Calculated properties

When TaV$_4$C$_5$ (I4/m) is calculated with DFT (r2SCAN), the calculated band-gap energy is 0.00 eV.
When RaZn7Sc15GaO32 (Cm) is calculated with r2SCANh, the calculated band-gap energy is 4.84 eV.
When Li$_2$PbCd$_{21}$Se$_{24}$ (R3) is calculated with hybrid DFT (HSE06), the calculated band-gap energy is 0.82 eV.
When cadmium dichloride (P$\bar{3}$m1) is calculated with HSE06+D3, the calculated band-gap energy is 4.99 eV. Measurements on CdCl2 (R-3m) find a band gap of 6.4 eV (single crystal, near-normal-incidence reflectance).